Formula  Space group  System  Functional  Remark  Result  measured
MnFePtNi₉ intermetallic  P3m1, trigonal  -  LAK  -  DOS near E_F (about ±0.4 eV) 0.687 states/eV per atom; near-E_F spin polarization -59.42 %; max. atomic spin moment m_s 3.743 μ_B  -
hafnium niobium nitride HfNb₆N₇  R3̄m, rhombohedral  -  DFT (r2SCAN)  -  DOS near E_F (about ±0.4 eV) 0.433 states/eV per atom  -
ordered SnPtS₀.₅Se₃.₅  P3m1, trigonal  -  r2SCAN+rVV10  -  DOS near E_F (about ±0.4 eV) 0.128 states/eV per atom  -
PtSnNb2Se8  P3m1  on the lattice of PtSnV2Se8  DFT (LDA)  -  DOS near E_F (about ±0.4 eV) 0.407 states/eV per atom  -
zirconium cobalt germanide Zr₄Co₇Ge₆  Im3̄m, cubic  biaxially strained by +1.6% in the (001) plane  PW91  -  DOS near E_F (about ±0.4 eV) 0.520 states/eV per atom  -
titanium germanide Ti₅Ge₃  P6₃/mcm, hexagonal  -  DFT (r2SCAN)  -  DOS near E_F (about ±0.4 eV) 0.663 states/eV per atom  -
tantalum vanadium nitride TaVN₂  P6̄, hexagonal  -  DFT-PBE  doubtful  DOS near E_F (about ±0.4 eV) 0.248 states/eV per atom  -
TiMo2NbO8  C2/m  -  DFT-PBEsol  not the ground state  DOS near E_F (about ±0.4 eV) 0.614 states/eV per atom; near-E_F spin polarization 12.64 %; max. atomic spin moment m_s 0.551 μ_B  -
antiperovskite Co₃InN  -  ferromagnetic (111) planes stacked antiferromagnetically  DFT (LDA)  -  DOS near E_F (about ±0.4 eV) 1.063 states/eV per atom; max. atomic spin moment m_s 0.498 μ_B  -
zirconium iron germanide ZrFe₆Ge₆  P6/mmm, hexagonal  biaxially strained by -2.4% in the (112̄0) plane  DFT-PBEsol  -  DOS near E_F (about ±0.4 eV) 0.943 states/eV per atom; near-E_F spin polarization -41.30 %; max. atomic spin moment m_s 1.453 μ_B; E(ε) − E(0) 15.67 meV per atom; mean in-plane stress σ_∥ (positive = tensile) -7.485 GPa  unstrained ZrFe6Ge6 (P6/mmm): ordered moment = 1.96 μB (for Fe, 2 K, powder neutron diffraction)
NbRe₃S₄Se₄  Pm, monoclinic  -  PBE+D3(BJ)  -  DOS near E_F (about ±0.4 eV) 0.214 states/eV per atom  -
ordered TiSi₀.₅Ge₁.₅  C222, orthorhombic  +2% equibiaxial strain in (001), other strain components zero  DFT-PBE  doubtful: the average over energy may be far from the value at the Fermi level itself, and can even change the other way  DOS near E_F (about ±0.4 eV) 0.367 states/eV per atom  -
hafnium titanium tantalum nitride HfTiTaN₃  P3̄m1, trigonal  -  DFT-PBEsol  -  DOS near E_F (about ±0.4 eV) 0.389 states/eV per atom  -
HfMo2N3  P-6m2  +1.2% biaxial strain in the (0001) plane  DFT-PBEsol  -  DOS near E_F (about ±0.4 eV) 0.412 states/eV per atom; E(ε) − E(0) 5.156 meV per atom; mean in-plane stress σ_∥ (positive = tensile) 6.753 GPa  -
niobium tungsten molybdenum silicide NbW₂MoSi₈  P2/m, monoclinic  biaxially strained by +1.5% in the (010) plane  DFT (LDA)  -  DOS near E_F (about ±0.4 eV) 0.215 states/eV per atom; mean in-plane stress σ_∥ (positive = tensile) 6.127 GPa  -
VNb₃S₄Se₄  P3̄m1, trigonal  -  DFT (LDA)  -  DOS near E_F (about ±0.4 eV) 0.560 states/eV per atom; near-E_F spin polarization 0.41 %; max. atomic spin moment m_s 0.293 μ_B  -
TiTaAl₂ intermetallic  C2/m, monoclinic  -1.5% strain applied along the [010] axis  DFT (r2SCAN)  -  DOS near E_F (about ±0.4 eV) 0.571 states/eV per atom  -
Ti₆C₅N  P3̄m1, trigonal  -  DFT-PBEsol  -  DOS near E_F (about ±0.4 eV) 0.207 states/eV per atom  -
W4GaS8  F-43m  +0.75% biaxial strain in the (001) plane  vdW-DF2  doubtful: the average over energy may be far from the value at the Fermi level itself, and can even change the other way  DOS near E_F (about ±0.4 eV) 0.378 states/eV per atom  -
Ba  Fm-3m  -  DFT (LDA)  -  DOS near E_F (about ±0.4 eV) 1.306 states/eV per atom; E − E_bcc 85.25 meV per atom  -
titanium vanadium oxide TiV₃O₈  Cm, monoclinic  biaxially strained by -1.2% in the (001) plane  rSCAN  -  DOS near E_F (about ±0.4 eV) 0.250 states/eV per atom; near-E_F spin polarization 99.65 %; max. atomic spin moment m_s 1.231 μ_B  -
tin vanadium selenide SnVSe₄  Pc, monoclinic  -  DFT-PBEsol  -  DOS near E_F (about ±0.4 eV) 0.456 states/eV per atom; near-E_F spin polarization 56.32 %; max. atomic spin moment m_s 1.151 μ_B  -
rhombohedral B₁₃C₂  -  -  r2SCAN+rVV10  -  DOS near E_F (about ±0.4 eV) 0.197 states/eV per atom  -
ordered As₂Se₀.₅S₀.₅  Pc, monoclinic  P = 2 GPa  DFT (LDA)  -  DOS near E_F (about ±0.4 eV) 0.354 states/eV per atom  -
ordered Ag₂Sb₀.₂₅As₀.₇₅  Amm2, orthorhombic  same cell size and shape as Cu₈SbAs₃  PBE+D3  -  DOS near E_F (about ±0.4 eV) 0.271 states/eV per atom  -
chromium hafnium zirconium nitride Cr₃Hf₂ZrN₆  Amm2, orthorhombic  under +4.5% shear between [010] and [100]  DFT-PBE  -  DOS near E_F (about ±0.4 eV) 0.300 states/eV per atom; near-E_F spin polarization 7.36 %; max. atomic spin moment m_s 2.943 μ_B  -
niobium tin sulfide Nb₃SnS₈  R3m, rhombohedral  -  TPSS  -  DOS near E_F (about ±0.4 eV) 0.513 states/eV per atom  -
hafnium tungsten vanadium carbide HfWVC₃  P3̄m1, trigonal  P = 10 GPa  DFT-PBE  -  DOS near E_F (about ±0.4 eV) 0.420 states/eV per atom  -
CuAl2-type CrSb₂  -  ferromagnetic (100) planes stacked antiferromagnetically  MS2  -  DOS near E_F (about ±0.4 eV) 0.700 states/eV per atom; max. atomic spin moment m_s 2.360 μ_B  CrSb2 (marcasite/loellingite type, Pnnm): ordered moment = 1.94 μB (for Cr, 4 K, neutron diffraction)
chromium tungsten hafnium nitride Cr₂WHfN₄  P3m1, trigonal  -3% equibiaxial strain in (0001), other strain components zero  DFT-PBEsol  doubtful  DOS near E_F (about ±0.4 eV) 0.459 states/eV per atom; E(ε) − E(0) 44.42 meV per atom; mean in-plane stress σ_∥ (positive = tensile) -26.78 GPa  -
ordered SnS₁.₂₅Se₀.₂₅Te₀.₅  Cm, monoclinic  -  DFT (r2SCAN)  doubtful: the average over energy may be far from the value at the Fermi level itself, and can even change the other way  DOS near E_F (about ±0.4 eV) 0.151 states/eV per atom  -
tungsten molybdenum oxide W₂MoO₉  P4/mmm, tetragonal  -  DFT-PBE  -  DOS near E_F (about ±0.4 eV) 0.092 states/eV per atom  -